[HSE06] Zn2CdMgO4 in P3m1, trigonal: computed band gap = 1.88 eV
[PET-MAD-S 1.6 (machine-learned potential)] PdTeSe in P3m1, trigonal (remark: doubtful: it includes the strain energy of another functional's geometry): energy of formation = -0.32 eV/atom
[LDA] La2MnAlO6 in P4/mmm, at 5 GPa: density of states within about 0.2 eV of the Fermi level = 0.132 states/eV per atom
[BLYP] RuZrN2 in R-3m, rhombohedral: lowest optical phonon at the zone centre (negative if imaginary) = -56.10 cm⁻¹
[PBEsol] hieratite (KSF), +1.5% strain applied along the [111] axis: static permittivity = 6.2
[PBEsol] Si3Ge2Sn in P3m1, trigonal: bulk modulus = 72 GPa
[PBEsol] Al2YLaO6 in Imm2, orthorhombic: energy of formation = -3.44 eV/atom
[PET-OMat-S (machine-learned potential)] Pd5Ti in F-43m, cubic: bulk modulus = 156 GPa
[PBE+SOC] Pb2ZrNbO6 in P4/mmm: density of states within about 0.2 eV of the Fermi level = 0.392 states/eV per atom
[MACE-MPA-0 (machine-learned potential)] InAgSb2 in P-6m2, hexagonal: elastic constant C44 = 12.95 GPa, Poisson's ratio (Hill average) = 0.422, longitudinal speed of sound in a polycrystal = 2.971 km/s, transverse speed of sound in a polycrystal = 1.091 km/s, elastic Debye temperature = 122.6 K
[r²SCAN] CdO in F-43m (remark: without LO-TO splitting): top optical phonon = 343 cm-1; vs experiment: CdO (rocksalt, Fm-3m): highest zone-centre phonon = 262 cm⁻¹ (infrared measurements)
[r²SCAN] MoZrN2 in Pmma, orthorhombic: computed band gap = 0.00 eV
[PET-OMat-S (machine-learned potential)] Ta2Cr3CN4 in Amm2: lowest optical phonon at the zone centre (negative if imaginary) = 103.6 cm⁻¹
[PBEsol] HfZrSi2O8 in I-4m2: volume = 10.8 Å³/atom
[PBE] hafnium indium carbide MAX phase: volume = 17.8 Å³/atom
[GLLB-SC] ordered Ge1.5Si1.5N4 in C2, monoclinic, biaxial ε∥ = +2%, (010) plane: computed band gap = 4.43 eV
[SevenNet-0 (machine-learned potential)] AlNaTe2 in I4/mcm, tetragonal, external pressure of 1 GPa: volume = 28.6 Å³/atom
[WC] LaTaO4 (lanthanum orthotantalate) in Cmc21, orthorhombic, biaxial ε∥ = +3.6%, (001) plane: energy relative to the unstrained cell = 24.31 meV/atom, mean in-plane stress, positive in tension = 7.854 GPa
[PBE] Zr2W3Ti3Si8 in Pmm2: density of states within about 0.4 eV of the Fermi level = 0.564 states/eV per atom
[PBE] Zn3CdMg2O6 in Cm, monoclinic: computed band gap = 1.24 eV
[PBE] PdNi3Ge2Si2 in Pm (remark: doubtful): density of states within about 0.2 eV of the Fermi level = 0.302 states/eV per atom
[PBE+D2] VCl2 in C2/m, +4.5% shear strain between [010] and [001]: net moment = 0.00 μB/atom
[Stillinger-Weber (force field)] ordered Hg0.5Zn0.5S in P3m1, trigonal (remark: without LO-TO splitting): top optical phonon = 451 cm-1
[HSE06@PBE] YAlO3 (yttrium monoaluminate) in R-3c, rhombohedral, biaxial ε∥ = +1.5%, (0001) plane: computed band gap = 6.77 eV
[r²SCAN] C15 V2Zr in Fd-3m, cubic, biaxial ε∥ = -2.4%, (001) plane: volume = 16.4 Å³/atom; vs experiment: unstrained V2Zr (Fd-3m): volume = 17.09 Å³/atom (diffraction)
[r²SCAN] AlPS4 (aluminium thiophosphate) in I-4, tetragonal: density = 2.272 g/cm³, mean distance to the nearest neighbour = 2.085 Å, lattice constant a = 5.590 Å, lattice constant c = 8.709 Å, mean distance from the Al site to its 4 nearest neighbours = 2.270 Å
[LDA] InB7N8 in Cmm2, at 4 GPa: computed band gap = 2.39 eV
[PET-OMat-S (machine-learned potential)] InB2N3 in Cm (remark: doubtful: it includes the strain energy of another functional's geometry): energy of formation = -0.35 eV/atom
[LDA] Ag3Sn in P-6m2, at 10 GPa: density of states within about 0.2 eV of the Fermi level = 0.255 states/eV per atom, mean Fermi velocity = 12.36 10⁵ m/s
[GLLB-SC] Al2ScGaO6 in R3, rhombohedral: mean electron mass = 0.48 m_e
[WC] Ni (nickel) in Fd-3m, cubic, external pressure of 4.5 GPa: volume = 10.8 Å³/atom; vs experiment: Ni (Fm-3m) at ambient pressure: volume = 10.94 Å³/atom (293 K, diffraction)
[PBE] Ta5Nb in Pmmm: energy of formation = 0.17 eV/atom